[LDA] TaNbCN (space group No. 160): DOS near EF (about ±0.2 eV) = 0.301 states/eV per atom, mean Fermi velocity ⟨vF⟩ = 7.869 10⁵ m/s
[PET-MAD-S 1.6 (machine-learned potential)] MgRh6P4 (space group P-6m2), +2% biaxial strain in the (0001) plane: strain energy = 8.469 meV/atom, average in-plane stress (tensile positive) = 4.695 GPa
[SCAN] ordered Mg7Al0.5Ga0.5 (space group No. 187) (remark: doubtful: it includes the strain energy of another functional's geometry): enthalpy of formation = -0.02 eV per atom
[r2SCAN] ordered Hf0.75Zr0.25O2 (space group No. 25): volume = 11.1 Å³/atom
[rigid-ion Morse (force field)] ordered Sn0.25Ge0.25Si0.5O2 (space group No. 119): volume = 10.2 Å³/atom
[PBE] SrSnO3 (strontium tin oxide) (space group No. 123), in the unit cell of SrRuO3: computed bandgap = 2.38 eV [expt.: unstrained SrSnO3 (Pnma): band gap = 3.93 eV]
[PBE] ordered Sn0.5Si0.5O2 (space group No. 31), (001) plane strained biaxially by +1.2%: maximum first-shell bond length around silicon = 1.937 angstrom, εzz (z normal to the (001) plane) = -1.231 %
[RPBE] PtFe (space group No. 221), in the unit cell of CoFe: magnetic moment per atom = 1.56 Bohr magnetons per atom [expt.: unstrained PtFe (P4/mmm): saturation moment per atom = 1.7 μB (magnetization)]